Simulation summary

r2SCAN+U run on Cu3NiO6 (Cmmm) finished: mean atomic volume = 9.8 Å^3/atom
DFT (r2SCAN) run on Ti5Re24 (I-43m) finished: mean atomic volume = 15.2 Å^3/atom; vs lab value: volume 15.28 Å³/atom (diffraction)